First-principles data

Calculations on RbTiO(AsO4) (space group Pna21) with r2SCAN meta-GGA yield a V/N of 15 Å³/atom. In experiments on RbTiO(AsO4) (Pna21), the volume is 14.78 Å³/atom (10 K, diffraction).
With r2SCAN meta-GGA, we obtain for intermetallic CrNiRhPt (space group Pmmm, no. 47) a V/N of 13 Å³/atom.
Calculations on MgCdTe2 (space group P3m1) with r²SCAN+rVV10 yield a V/N of 31 Å³/atom.
With r2SCAN meta-GGA, we obtain for intermetallic YCoZn (space group Pnma, no. 62) a V/N of 18 Å³/atom.
With r2SCAN meta-GGA, we obtain for intermetallic Li4Au2PbSn (space group P-4m2, no. 115) a V/N of 18 Å³/atom.
Calculations on Mg3InGa7 (space group Cmcm) with r2SCAN meta-GGA yield a V/N of 20 Å³/atom.
Calculations on Ag5TeO4 (space group C2/m, no. 12) with r2SCAN meta-GGA yield a V/N of 15 Å³/atom.
With r²SCAN+rVV10, we obtain for RbAuSe2S (space group C2/c, no. 15) a V/N of 29 Å³/atom.